SnHfSiGeO7 in P1 / sX-LDA / calculated Eg (direct): 3.840 eV
indium(II) sulfide in Pnnm, orthorhombic / HSE06 (remark: doubtful: the result may owe much to the strain of another method's geometry) / calculated Eg (direct): 2.568 eV; vs experimental value: smallest direct gap 2.44 eV (single crystal, 300 K, optical measurements)
BiGeSbSe4 in R3m, rhombohedral / HSE06 / calculated Eg (direct): 0.397 eV / hole effective mass (harmonic mean over directions): 0.574 m₀
ScTlGeBr6 in P312, trigonal / PBEsol / calculated Eg (direct): 2.605 eV
AuLiCuPSe4 in I-4, tetragonal, +1% uniaxial deformation along [001] / MGGAC / calculated Eg (direct): 1.360 eV
Li5PS in P4/mmm, tetragonal, +0.8% uniaxial deformation along [001] / PBEsol / calculated Eg (direct): 2.019 eV
beta-trisilicon tetranitride, [0001]–[1-100] shear strain: +3.38% / HSE06 / calculated Eg (direct): 6.027 eV; vs experimental value: unstrained Si3N4 (γ, spinel, Fd-3m): band gap 5.05 eV
AgBiOSe in P4/nmm, tetragonal, (110)-plane biaxial strain: -1.5% / MN12-SX / calculated Eg (direct): 1.391 eV